crystal  space group  measured  method  average volume per atom [A^3/atom]
calcite-type magnesium carbonate  -  volume 9.32 Å³/atom (diffraction)  DFT-r2SCAN  9.3
Cu$_2$Sn$_2$O$_5$  P$\bar{1}$, triclinic  -  r2SCAN+rVV10  14.0
YCuO$_2$  P4/mmm, tetragonal  -  DFT-r2SCAN  11.8
YHf$_3$N$_5$  R3, rhombohedral  -  DFT-r2SCAN  11.9
IrTe$_3$  P$\bar{3}$1m, trigonal  -  r2SCAN+rVV10  27.4
InTaO$_2$  Pmm2, orthorhombic  -  DFT-r2SCAN  17.1
MgInAlSiS6  P31  -  DFT-r2SCAN  22.9
LiV$_2$Co$_2$Pd$_7$  P4/mmm, tetragonal  -  DFT-PBEsol  13.2
ScMo$_2$N$_3$  P6$_3$/mmc, hexagonal  -  DFT-r2SCAN  10.3
VPd$_4$Cu$_3$  Im$\bar{3}$m, cubic  -  DFT-r2SCAN  13.6
Bi2SnTe5  C2/m  -  r2SCAN+rVV10  34.2
LiMnP  P4/nmm, tetragonal  -  DFT-HSE06  17.0
Sr3CaFe2Re2O11  P4/mmm  -  r2SCAN+U  12.4
PdHfO$_4$  P2$_1$/c, monoclinic  -  DFT-r2SCAN  11.0
Rb$_2$(NH$_2$)Cl  Pbcm, orthorhombic  -  r2SCAN+rVV10  19.5
Ni$_3$TiTe$_5$  P$\bar{1}$, triclinic  -  r2SCAN+rVV10  22.7